DFT results

Crystal & Space group & Functional & E$_{form}$ [eV atom⁻¹] & experimental value \\
\hline
CsSBr2 & C2 & r2SCAN+rVV10 & -1.00 & - \\
Y$_3$Ga$_3$Al$_2$ & Cmcm & r2SCAN & -0.68 & - \\
Y$_3$Pt$_4$ & R-3 & r2SCAN & -1.30 & - \\
Ca$_2$NiGe$_3$ & Fmmm & r2SCAN & -0.62 & - \\
Y2ZnIn2 & Amm2 & r2SCAN & -0.55 & - \\
RhPdPt$_4$ & Fddd & r2SCAN & -0.02 & - \\
HgCrPuO$_6$ & P2$_1$/c & r2SCAN & -1.93 & - \\
C22H24N4O4Zn & P-1 & r2SCAN+rVV10 & -0.17 & - \\
Ca$_2$Ni$_3$CuSb$_4$ & P-4m2 & r2SCAN & -0.52 & - \\
C20H22F4I2N4O2 & P-1 & r2SCAN+rVV10 & -0.29 & - \\
NiPaU$_2$S$_5$ & Cmc2$_1$ & r2SCAN & -1.68 & - \\
CsAuTiSe3 & C2/m & r2SCAN+rVV10 & -1.07 & - \\
NaMgH3 & Pnma & r2SCAN & -0.30 & formation enthalpy = -145 kJ/mol (from hydrogen's equilibrium pressures) \\
La$_6$Rh$_2$IrPt & R3 & r2SCAN & -0.78 & - \\
BiGaHfO5 & C2/c & r2SCAN & -2.41 & - \\
GdY$_2$SbO$_7$ & Cmcm & r2SCAN & -3.23 & - \\
La$_6$PdSe$_5$ & C2/m & r2SCAN+rVV10 & -2.01 & - \\
ordered K$_{1.5}$Na$_{0.5}$OsO$_4$ & P-3m1 & r2SCAN & -1.50 & - \\
Ba$_3$Zn$_3$Ge$_2$ & Cmcm & r2SCAN & -0.45 & - \\
MnCo4Al3 & Pmmm & r2SCAN & -0.43 & - \\
ordered Rb$_{1.5}$Li$_{0.5}$PuS$_3$ & C2/m & r2SCAN+rVV10 & -1.69 & - \\
Y6FePd2 & P21/c & r2SCAN & -0.30 & - \\
LiZnAcF$_6$ & P312 & r2SCAN & -3.53 & - \\
Rb3Li2PuF9 & P-3m1 & r2SCAN & -3.31 & - \\
USc3Li3Se8 & R-3m & r2SCAN & -1.75 & - \\
Ca$_2$Ag$_4$In$_5$ & Immm & r2SCAN & -0.28 & - \\
Nb$_2$IrZn & Pmmm & r2SCAN & -0.37 & - \\
PbMnIn$_2$I$_6$ & R3 & r2SCAN+U+rVV10 & -0.61 & - \\
Ca3NiAl3Ge2 & P-62m & r2SCAN & -0.57 & - \\
Zr$_3$Co$_2$Zn$_9$ & Immm & r2SCAN & -0.23 & - \\
CaCu$_3$Sn$_2$ & C2/m & r2SCAN & -0.21 & - \\
FrNaF$_2$ & P4/nmm & r2SCAN & -2.84 & - \\